Simulation summary

compound; space group; case; measured; functional; remark; result
Hf5Bi2N3; #166; -; -; vdW-DF2; -; V/N 17.8 Å^3/atom
HfSi5N8; #82; +2% (001) biaxial strain; -; SCAN+rVV10; -; "E_strained − E_unstrained 7.799 meV atom⁻¹; mean in-plane stress (negative in compression) 6.254 GPa"
HfIrSn; #216; -; -; PET-OMat-S (machine-learned potential); -; Debye characteristic temperature from elastic data 150.2 K
Al3Cu4; #139; +1% [001] uniaxial strain, lateral dimensions fixed; unstrained Al3Cu4 (monoclinic): band gap 0 eV (metallic, no gap); optPBE-vdW; -; calculated energy band gap 0.00 eV
Fe5Ge; #164; ferromagnetic configuration; -; LDA+SOC; -; magnetic moment 1.58 μB/atom
ferroelectric lithium tantalate; #161; -; band gap 4.8 eV (powder, UV-vis diffuse reflectance); r²SCAN; -; calculated energy band gap 4.24 eV
CrPtF6; #2; (100)-layered antiferromagnetic order; -; HISS; -; magnetic moment 0.12 μB/atom
BaRh2Sb2; I4/mmm; -; -; r2SCAN+rVV10; doubtful: it includes the strain energy of another functional's geometry; formation energy from the elements -0.77 eV atom⁻¹